Calculated properties

Crystal; Symmetry; System; Theory; Remark; Result; measured
Ni1 Sn1; P6₃/mmc; with the lattice vectors of IrSn; HSE06; -; "density of states within about 0.2 eV of the Fermi level 0.400 states/eV per atom; spin polarisation near the Fermi level -19.71 %; largest spin moment on one atom 0.253 μB"; -
Cs1 S2 Sc1; P6₃/mmc; -4.5% strain along [11̄00], no Poisson relaxation; MACE-MPA-0+D3(BJ) (machine-learned potential); -; "energy relative to the unstrained cell 14.24 meV/atom; uniaxial stress, positive in tension -4.078 GPa"; -
wurtzite cadmium oxide; -; biaxially strained by +3% in the (101̄0) plane; r2SCAN+D4; -; volume 16.2 Å³ per atom; unstrained CdO (Fm-3m): volume = 12.94 Å³/atom (diffraction)
Ti1 V4 W1; F4̄3m; -; PBEsol; -; "density of states within about 0.2 eV of the Fermi level 1.504 states/eV per atom; shear modulus (Hill average) 44.08 GPa; Young's modulus (Hill average) 123.5 GPa; elastic constant C11 280.8 GPa; elastic constant C12 169.4 GPa; elastic constant C44 37.68 GPa"; -
Al2 As3 B1; I4̄m2; at a pressure of 2 GPa; PET-OMAD-S (machine-learned potential); -; volume 19.2 Å³ per atom; -
S2 Se2 Sn1 W1; P3̄m1; -; rVV10; -; "elastic constant C33 42.69 GPa; elastic constant C44 12.97 GPa; Poisson's ratio (Hill average) 0.262"; -
Cs2LiAgThO4; Cm; -; r2SCAN+D4; -; formation energy -2.17 eV per atom; -
Mg1 Y4 Zn1; P4/mmm; -; PBEsol; -; bulk modulus 46 GPa; -
Hf1 O6 Sr2 Zr1; I4/m; -; r2SCAN; doubtful: two programs disagree under PBEsol; hole mass (harmonic mean over directions) 2.486 m_e; -
TaSi; Cmcm; -; MS-B86bl; -; volume 15.1 Å³ per atom; -
As4 B2 Ga3 N1; R3m; -; r2SCAN; -; formation energy -0.07 eV per atom; -
At2 Bi1 H1; P6₃/mmc; -; DD-RSH-CAM; -; theoretical band gap 1.18 eV; -